{"formula": "tetragonal BaSnF4", "case": "two-dimensional structure, 1L", "xc": "HSE06@PBE", "electron affinity [eV]": 1.21}
{"formula": "In3Al2GaP3As3", "sg": "Cm", "case": "(010) surface, 12.3 Å film", "xc": "PBE0@PBE", "electron affinity [eV]": 3.53}
{"formula": "(11-20) trigonal In2AlP2Sb surface", "sg": "P-3m1", "case": "3.8 Å slab", "xc": "PBEsol", "electron affinity [eV]": 4.59}
{"formula": "(11-20) rhombohedral ScAgS2 surface", "sg": "R3m", "case": "3.7 Å slab", "xc": "PBEsol", "electron affinity [eV]": 3.93}
{"formula": "(10-10) 6H-ZnS surface", "case": "10.9 Å slab", "measured": "ZnS (zincblende, F-43m): electron affinity = 3.9 eV", "xc": "PBE+D4", "electron affinity [eV]": 4.07}
{"formula": "Sc2AlN3", "case": "slab cut parallel to the (001) plane, ≈13 Å thick, Sc → Ga substitution at the outermost Sc sites", "xc": "PBE", "electron affinity [eV]": 4.40}
{"formula": "BaHCl", "case": "slab cut parallel to the (100) plane, ≈9 Å thick, Ba → Sr substitution at the outermost Ba sites", "xc": "PBEsol", "electron affinity [eV]": 1.68}
{"formula": "(110) zinc-blende CdTe surface", "case": "13.8 Å slab", "measured": "CdTe (zinc blende, F-43m): electron affinity = 4.28 eV (300 K)", "xc": "r2SCAN", "electron affinity [eV]": 3.76}
{"formula": "Ga2TeSe", "sg": "R3m", "case": "sheet, 3 layers", "xc": "PBEsol+D3", "remark": "doubtful", "electron affinity [eV]": 3.69}
{"formula": "orthorhombic GeS", "case": "two-dimensional structure, 2-layer", "measured": "GeS (Pnma): electron affinity = 4.11 eV (photoemission ionisation energy minus band gap)", "xc": "PBE0@PBE", "electron affinity [eV]": 2.88}
{"formula": "(110) zinc-blende Si0.5Ge0.5 surface", "case": "17.7 Å film with H-terminated surfaces", "xc": "HSE06@PBE", "electron affinity [eV]": 3.33}
{"formula": "monoclinic ordered W0.25Mo0.75O3", "sg": "Cm", "case": "two-dimensional structure, 2-layer", "xc": "LDA", "remark": "doubtful", "electron affinity [eV]": 7.94}
{"formula": "(100) tetragonal In3PSb2 surface", "sg": "I-4m2", "case": "6.8 Å slab", "xc": "PBE", "electron affinity [eV]": 4.38}
{"formula": "(010) orthorhombic ordered Ge0.75Si0.25 surface", "sg": "Imm2", "case": "19.6 Å film with H-terminated surfaces", "xc": "r2SCAN+D3(BJ)", "electron affinity [eV]": 3.70}
{"formula": "wurtzite AlAs", "sg": "P63mc", "case": "(10-10) surface, 7.0 Å film", "measured": "AlAs (F-43m): electron affinity = 3.5 eV (300 K)", "xc": "HSE06@PBE", "electron affinity [eV]": 3.47}
{"formula": "monoclinic Cd2SbPS6", "sg": "Cm", "case": "two-dimensional structure, 1L", "xc": "HSEsol", "remark": "doubtful", "electron affinity [eV]": 4.39}